First-principles data

At the PET-MAD-S 1.6 (machine-learned potential) level, CaTlSbI4Br2 [No. 5] shows a bulk modulus of 12 GPa.

At the r2SCAN level, GaAlB2P4 [No. 6] (-1.6% (100) biaxial strain) shows a lowest zone-centre optic mode frequency (negative when imaginary) of 92.17 cm⁻¹.

According to PBEsol, MgHg3ZnTe5 [R3m] (at 1.5 GPa) has a volume per atom of 31.9 Å3/atom.

At the LDA level, Hf2CO [No. 129] (fixed Hf2CN cell) shows a DOS within ~0.2 eV of EF of 0.318 states/eV per atom.

At the PBEsol level, strontium orthogermanate [No. 11] (at a pressure of 6 GPa) shows a calculated energy band gap of 3.98 eV.

According to TASK, vacancy-ordered double perovskite Rb2SnCl6 [Fm-3m] (-1% uniaxial strain along [001]) has a calculated energy band gap of 3.80 eV. When unstrained Rb2SnCl6 (Fm-3m) is measured, the optical gap is 4.42 eV (powder, diffuse reflectance).

According to HSE06, Ru2CoAl4 [No. 166] has a formation energy per atom of -0.52 eV/atom.

According to HSE06, rock salt gallium mononitride (-3% (111) biaxial strain, out-of-plane dimension fixed) has a lowest zone-centre optic mode frequency (negative when imaginary) of 337.2 cm⁻¹.

According to PBEsol, LiCu6Ge [P-6m2] (on the lattice of PdCu6Ge) has a calculated energy band gap of 0.00 eV.

According to r2SCAN, diindium sulfide [No. 164] has a DOS within ~0.2 eV of EF of 0.283 states/eV per atom and a Fermi velocity averaged over the Fermi surface of 8.494 10⁵ m/s.

At the PET-OMat-S (machine-learned potential) level, HfTiCu [I4mm] shows a volume per atom of 17.1 Å3/atom.

At the TASK level, Na4SrP2 [R-3m] shows an average electron effective mass of 0.26 m₀.

At the r²SCAN+D3(BJ)-ATM level, NaCl-type strontium monoxide (-1.6% (001) biaxial strain) shows a lowest zone-centre optic mode frequency (negative when imaginary) of 190.4 cm⁻¹, an average high-frequency dielectric constant of 3.533, a long-wavelength refractive index n∞ averaged over polarisation directions of 1.879 and a ne − no of -0.005. When unstrained SrO (Fm-3m) is measured, the electronic permittivity is 3.3 (from n squared) and the refractive index is 1.802 (extrapolated to infinite wavelength).

At the HSE06+D3 level, NaTlO [No. 166] shows a calculated minimum direct energy gap of 2.379 eV.

At the HSE06+BSE level, Ca3ZnO4 [No. 65] (-2.4% uniaxial strain parallel to [001]) shows a n_BSE(589 nm) of 2.095.

At the PBEsol level, Pt4Ag6LiAu [I4/mmm] shows a lowest zone-centre optic mode frequency (negative when imaginary) of 48.87 cm⁻¹.

At the HSE06 level, Y2AlInO6 [No. 14] shows a calculated minimum direct energy gap of 5.861 eV.

According to rev-vdW-DF2, Mg2YAg [No. 216] has a DOS within ~0.2 eV of EF of 0.601 states/eV per atom and a Fermi velocity averaged over the Fermi surface of 4.652 10⁵ m/s.

According to HSE06+BSE, Cs2Na3LiF6 [No. 5] has a binding energy of the lowest Q = 0 exciton of 1.525 eV, an optical gap (lowest bright exciton) of 6.594 eV and a n_BSE(589 nm) of 1.547.

At the WC level, Ag [Fm-3m] (-2% uniaxial strain along [110]) shows a DOS within ~0.2 eV of EF of 0.257 states/eV per atom, a Fermi velocity averaged over the Fermi surface of 14.52 10⁵ m/s, a direction-averaged Drude plasma frequency of 9.321 eV, a ⟨ρλ⟩ (orientational average) of 8.364 10⁻¹⁶ Ω m², a strain energy per atom of 1.909 meV/atom and a longitudinal stress in uniaxial tension (+) or compression (−) of -2.346 GPa. Measurements on unstrained Ag (Fm-3m) find a plasma energy of 9.1 eV (Drude model parameter).

According to PBEsol, Pd2Ag2Zn [No. 139] has a bulk modulus of 149 GPa.

At the MACE-MPA-0 (machine-learned potential) level, Ti2TaSb [No. 123] shows an elastic constant C44 of 67.69 GPa, a Voigt-Reuss-Hill Poisson ratio ν_VRH of 0.337, a vL (polycrystal) of 4.679 km/s, a polycrystalline transverse sound velocity of 2.318 km/s and an elastic Debye temperature θD of 294.7 K.

At the SevenNet-l3i5 (machine-learned potential) level, WMoPt4 [No. 123] (+2.4% strain along the [001] axis, no transverse cell relaxation) (remark: without LO-TO splitting) shows a highest Γ-point phonon frequency of 193 cm⁻¹.

At the r2SCAN level, Sr2Ca4TeSe2S3 [No. 5] shows a ρ_calc of 3.651 g/cm3, an average nearest-neighbor distance of 2.926 Å, a cell parameter a of 7.370 Å, a lattice parameter b of 12.76 Å, a c lattice constant of 7.357 Å and an angle β between the conventional lattice vectors a and c of 109.4 °.